Simulation summary

When monoclinic Mn<sub>5</sub>AgGe<sub>4</sub> (P2<sub>1</sub>/m, monoclinic) is calculated with r2SCAN, the calculated density is 6.84 g cm⁻³, the E<sub>hull</sub> (compound itself excluded from the hull) is 141 meV/atom, the cohesive energy per atom is 3.47 eV/atom and the Fermi-level density of states is 0.45 per eV per atom. We ran G0W0 with the Bethe-Salpeter equation (from r2SCAN) on K2NiF4-type Ca<sub>2</sub>GeO<sub>4</sub> and found that its energy of the lowest-lying direct excitonic state at the G₀W₀+BSE level is 5.99 eV and its computed exciton binding energy E<sub>b</sub> accounted for in the optical band gap is 0.40 eV. We ran r2SCAN+DMFT at 600 K with a fixed double counting, paramagnetic on tetragonal NbV<sub>2</sub>Mn<sub>6</sub> (I4/mmm, tetragonal) (double counting: fixed, bands: r2scan, kelvin: 600) and found that its gap in the paramagnetic DMFT spectral function is 0.0 eV, its maximum persistent local moment μ<sub>loc</sub> (one Cartesian component, paramagnetic DMFT) is 2.17 μB and its highest DMFT-calculated instantaneous local moment along the quantization axis is 2.86 μB. We ran r2SCAN on triclinic BaGa<sub>2</sub>TiO<sub>6</sub> (P1, triclinic) and found that its ΔE<sub>f</sub> is -2.62 eV/atom. We ran HSE06+D3 on cubic ordered InSb<sub>0.75</sub>As<sub>0.25</sub> (P-43m, cubic) and found that its volume per atom is 31.8 Å³ per atom. When triclinic CuAl<sub>2</sub>Sn<sub>2</sub>P<sub>5</sub> (P1, triclinic) is calculated with r2SCAN+rVV10, the calculated density is 3.93 g cm⁻³, the E<sub>hull</sub> (compound itself excluded from the hull) is 6 meV/atom and the cohesive energy per atom is 3.99 eV/atom. We ran r2SCAN on a (131)-oriented surface of monoclinic ZrTi<sub>5</sub>C<sub>6</sub> (C2/m, monoclinic) and found that its surface energy σ is 1.72 J m-2. We ran derived from a Pourbaix diagram (r2SCAN, with tabulated energies of ions and oxides) on CoAs2 (Pa-3) and found that its max. ΔG<sub>pbx</sub> per Co atom (pH 0, −0.2 to 0.2 V) is 1.98 eV. When cubic Na<sub>3</sub>Cd<sub>4</sub>SbS<sub>8</sub> (P-43m, cubic) is calculated with HSE06, the computed min. direct gap is 1.57 eV and the computed band gap with SOC is 1.55 eV. We ran r2SCAN on orthorhombic MnAlSi (Fdd2, orthorhombic) and found that its calculated density is 4.93 g cm⁻³, its E<sub>hull</sub> (compound itself excluded from the hull) is 61 meV/atom and its cohesive energy per atom is 4.09 eV/atom. We ran r2SCAN on monoclinic Cs<sub>3</sub>SiSe<sub>3</sub> (C2/m, monoclinic) and found that its net spin moment is 0.00 μ_B/atom. We ran r2SCAN+rVV10 on the (0001) surface of CrSeBr (P-3m1) and found that its ionization energy is 5.28 eV. When triclinic ZrNb<sub>2</sub>O<sub>5</sub> (P-1, triclinic) is calculated with r2SCAN+rVV10, the net spin moment is 0.00 μ_B/atom. When tetragonal Ga<sub>2</sub>TeSe<sub>2</sub> (I4<sub>1</sub>md, tetragonal) is calculated with a fit to the RPA's screening (on r2SCAN's bands), the range-separation parameter of the model dielectric function is 1.17 Å⁻¹. When monoclinic Mg<sub>4</sub>(BH<sub>4</sub>)(BO<sub>3</sub>)<sub>2</sub>F (P2, monoclinic) is calculated with HSE06, the computed E<sub>g</sub> is 6.61 eV. When cubic FePdPt<sub>6</sub> (Fm-3m, cubic) is calculated with r2SCAN, the modulus of rigidity (G) is 75 GPa and the elastic modulus is 204 GPa.